Computed values

[SevenNet-l3i5 (machine-learned potential)] Ba3Au2Zn2As4 (space group P-3m1), +3% axial strain in the [1-100] direction (remark: without LO-TO splitting): highest zone-center phonon frequency = 172 cm-1
[HSE06 hybrid DFT] Ba4PtPd (space group C2/m): volume = 47 Å³/atom
[DFT-LDA] Ge3C (space group P3m1): calculated band gap = 0.0 eV
[HSE06 hybrid DFT] Mo2SiC (space group Imm2): formation energy = 0.1 eV/atom
[PET-OMat-S (machine-learned potential)] Pb2Sn2S3Se (space group Pm): formation energy = -0.5 eV/atom
[PET-OMat-S+D3(BJ) (machine-learned potential)] ZrS3 (space group P21/m), under uniaxial strain of +3% in the [010] direction, other dimensions fixed: energy relative to the unstrained cell = 7.945 meV/atom, uniaxial stress, positive in tension = 4.096 GPa
[r²SCAN+rVV10] K2Mg2SbP (space group P4mm), 1 + 1 superlattice: mean electron effective mass = 0.25 m_e
[MN15-L] RbMg4P2As (space group P4/mmm) (remark: doubtful): hole mass (harmonic mean over directions) = 0.999 m_e
[HSE06 hybrid DFT] Hf2MnN (space group Cmcm): volume = 16 Å³/atom
[DFT-LDA] Cd4PbS3Se2 (space group Imm2): volume = 27 Å³/atom
[r2SCAN meta-GGA] V (space group P6/mmm): volume = 13 Å³/atom; vs expt.: V (Im-3m): volume = 13.94 Å³/atom (diffraction)
[HSE06 hybrid DFT] GeIrF6 (space group R-3) (remark: doubtful: it relaxed to a cell whose proportions differ from the given one's by over 8%): formation energy = -1.7 eV/atom
[HSE06 hybrid DFT] V2Cu3Pd3 (space group C222) (remark: not the ground state; doubtful): highest zone-centre vibration of the computed cell = 239.7 cm⁻¹
[HSE06 hybrid DFT] alpha-WSnO4 (remark: doubtful: two programs disagree under PBEsol): calculated band gap = 2.4 eV; vs expt.: band gap = 1.7 eV (α, orthorhombic)
[rVV10] Hf2Sn3S10 (space group P-3m1): calculated smallest direct gap = 1.484 eV
[PET-OMat-S+D3(BJ) (machine-learned potential)] Cd6Hg2Se5Te3 (space group P3m1): formation energy = -0.4 eV/atom
[r²SCAN+D4] Al3As2Sb (space group Imm2): mean electron effective mass = 0.33 m_e
[DFT-LDA] NiAs-type AlAs (space group P63/mmc): lowest optical phonon at the zone centre (negative if imaginary) = 161.9 cm⁻¹
[HSE06+D3(BJ)] Sb2Se3 (space group P-3m1): calculated band gap = 0.2 eV; vs expt.: Sb2Se3 (orthorhombic, Pnma): band gap = 1.2 eV
[SCAN+rVV10] Na2SnGeTe4 (space group Fmm2): mean electron effective mass = 0.26 m_e
[PET-OMat-S (machine-learned potential)] TiCoAl2 (space group P4/mmm): bulk modulus = 131 GPa
[DFT (PBEsol)] Ca2Ta2O7 (space group Fd-3m), at 2.5 GPa: volume = 13 Å³/atom; vs expt.: Ca2Ta2O7 (Fd-3m) at ambient pressure: volume = 12.67 Å³/atom (diffraction)
[mBEEF] In2B4As3Bi3 (space group P3m1): volume = 22 Å³/atom
[rev-vdW-DF2] CsRbAu2Te2Se4 (space group C2), +1% uniaxial strain along [100]: calculated band gap = 1.0 eV